Compound, Symmetry, System, measured, Functional, Remark, Maximum zone-center phonon frequency (no LO-TO splitting) [1/cm]
Cd2Cl3Br, Pmm2, -, -, rVV10, without LO-TO splitting, 231
Ba2 Cd1 O3, No. 71, -, -, r²SCAN, without LO-TO splitting, 377
wolframite InNbO4, -, applied [100]–[010] shear of +1.5%, "unstrained InNbO4 (P2/c): highest zone-centre phonon 817 cm⁻¹ (powder, Raman spectroscopy)", r²SCAN, without LO-TO splitting, 808
Nb5 Ti1, No. 65, under 2.5 GPa pressure, -, PBEsol, without LO-TO splitting, 227